[optB86b-vdW] CuH [P63mc]: bulk modulus = 113 GPa [observed: bulk modulus 72.5 GPa (298 K, DAC XRD compression)]
[optB88-vdW] B4 Tb1 [P4/mbm]: bulk modulus = 182 GPa [observed: bulk modulus 176.1 GPa (powder, 295 K, diamond-cell XRD to 10 GPa)]
[revPBE, under hydrostatic pressure] scheelite-type BaMoO4: bulk modulus = 48 GPa [observed: bulk modulus 56 GPa (scheelite, high-pressure synchrotron powder X-ray diffraction)]
[DFT (PBEsol)] hcp Ho [P63/mmc]: bulk modulus = 44 GPa [observed: bulk modulus 40.4 GPa (298 K)]